Rb2Pd3US6 (Fmmm): calculated and measured properties

Volume
- calculated, r2SCAN meta-GGA: 25.42 Å³/atom
- experiment: 24.53 Å³/atom (100 K, diffraction)